Calculated properties

According to PBE, yuanjiangite (AuSn) has an atomic volume of 24.1 A^3/atom. In the lab, AuSn (P63/mmc) shows a volume of 22.35 Å³/atom (diffraction).
At the PBE+U level, RbMnFeF6 (rubidium manganese iron fluoride) [C2/c] shows an atomic volume of 17.0 A^3/atom.
According to PET-OMat-S (machine-learned potential), Fe3Si [Fm-3m] has an atomic volume of 10.9 A^3/atom. Experiment gives it a volume of 11.24 Å³/atom (diffraction).
At the PBEsol level, o-hafnia [Pca2_1] (uniaxially strained by +0.8% along [010]) shows an atomic volume of 10.9 A^3/atom. In experiments on unstrained HfO2 (P21/c), the volume is 11.53 Å³/atom (diffraction).
According to PBEsol, intermetallic Ti2Ta2NbCo5 [P4/mmm] (-3% equibiaxial strain in (110)) has an atomic volume of 13.0 A^3/atom.
According to PBE, Ba2ZrTiO6 [P4/mmm] (at 2.5 GPa) has an atomic volume of 14.0 A^3/atom.
According to PBE, B2 HfCo [Pm-3m] has an atomic volume of 16.0 A^3/atom. In the lab, it shows a volume of 15.84 Å³/atom (diffraction).
According to PBE+D3(BJ), WBiBr [P-6m2] has an atomic volume of 22.7 A^3/atom.
According to PBEsol, hexagonal sodium antimonide (+0.75% equibiaxial strain in (0001)) has an atomic volume of 29.1 A^3/atom. As measured, unstrained Na3Sb (P63/mmc) has a volume of 29.48 Å³/atom (diffraction).
According to GFN1-xTB (tight binding), ordered Si0.5Ge0.5 [P2_1/m] has an atomic volume of 23.1 A^3/atom.
At the SevenNet-l3i5 (machine-learned potential) level, ScTaO4 [P-4m2] shows an atomic volume of 10.8 A^3/atom.
At the r²SCAN level, actinium nitride [P6_3mc] (+0.75% equibiaxial strain in (0001)) shows an atomic volume of 25.0 A^3/atom.
According to SevenNet-0 (machine-learned potential), spinel magnesium gallate [Fd-3m] (-3% equibiaxial strain in (001)) has an atomic volume of 10.6 A^3/atom.
At the PBE level, ordered Hf0.5Zr0.5N [P-6m2] shows an atomic volume of 11.9 A^3/atom.
According to LDA, graphite (carbon) [P6_3/mmc] (+1% equibiaxial strain in (0001)) has an atomic volume of 8.8 A^3/atom. Measurements on unstrained C (P63/mmc) find a volume of 8.82 Å³/atom (diffraction).
According to PET-OMat-S (machine-learned potential), Ti3Pt2NiGe3 (titanium platinum nickel germanide) [I-4m2] has an atomic volume of 17.0 A^3/atom.